{"compound": "wurtzite AlN", "space_group": "P63mc", "system": "-2% uniaxial strain along [0001]", "measured": "AlN (F-43m): highest zone-centre phonon 646 cm⁻¹ (film, infrared spectroscopic ellipsometry)", "method": "PBE+D2", "remark": "without LO-TO splitting", "highest zone-center phonon frequency [cm-1]": 739}
{"compound": "trigonal TaVCN", "space_group": "No. 156", "method": "SevenNet-0 (machine-learned potential)", "remark": "without LO-TO splitting", "highest zone-center phonon frequency [cm-1]": 475}
{"compound": "Ti3Zr3C4", "space_group": "P3m1", "method": "MACE-MPA-0 (machine-learned potential)", "remark": "without LO-TO splitting", "highest zone-center phonon frequency [cm-1]": 584}
{"compound": "monoclinic IrPd2NiGe4", "space_group": "No. 6", "method": "MACE-MPA-0 (machine-learned potential)", "remark": "without LO-TO splitting", "highest zone-center phonon frequency [cm-1]": 233}
{"compound": "monoclinic KTiHf2O6", "space_group": "No. 12", "method": "MACE-MPA-0 (machine-learned potential)", "remark": "without LO-TO splitting", "highest zone-center phonon frequency [cm-1]": 620}
{"compound": "tetragonal Si2CGe", "space_group": "No. 122", "system": "+1.5% biaxial strain in the (100) plane", "method": "DFT-PBEsol", "remark": "without LO-TO splitting", "highest zone-center phonon frequency [cm-1]": 685}
{"compound": "tetragonal indium(II) selenide", "space_group": "No. 140", "system": "on the lattice of InTe", "measured": "unstrained InSe (γ (3R), R3m): highest zone-centre phonon 225 cm⁻¹ (single crystal, A1 nonpolar mode, Raman scattering)", "method": "DFT-PBEsol", "remark": "without LO-TO splitting", "highest zone-center phonon frequency [cm-1]": 213}
{"compound": "Rh2S3", "space_group": "R-3c", "method": "MACE-MPA-0 (machine-learned potential)", "remark": "without LO-TO splitting", "highest zone-center phonon frequency [cm-1]": 305}
{"compound": "germanium", "measured": "highest zone-centre phonon 300.6 cm⁻¹ (diamond, Raman)", "method": "DFT-PBE", "remark": "without LO-TO splitting", "highest zone-center phonon frequency [cm-1]": 275}
{"compound": "cubic La3Pt3Sb4", "space_group": "No. 220", "method": "PET-MAD-S 1.6 (machine-learned potential)", "remark": "without LO-TO splitting", "highest zone-center phonon frequency [cm-1]": 146}
{"compound": "trigonal tellurium", "system": "at 4 GPa", "measured": "Te (crystalline tellurium, P3121) at ambient pressure: highest zone-centre phonon 142 cm⁻¹ (Raman scattering)", "method": "PBE+D3", "remark": "without LO-TO splitting", "highest zone-center phonon frequency [cm-1]": 130}
{"compound": "monoclinic ScCu2InO4", "space_group": "No. 10", "method": "MACE-MPA-0 (machine-learned potential)", "remark": "without LO-TO splitting", "highest zone-center phonon frequency [cm-1]": 620}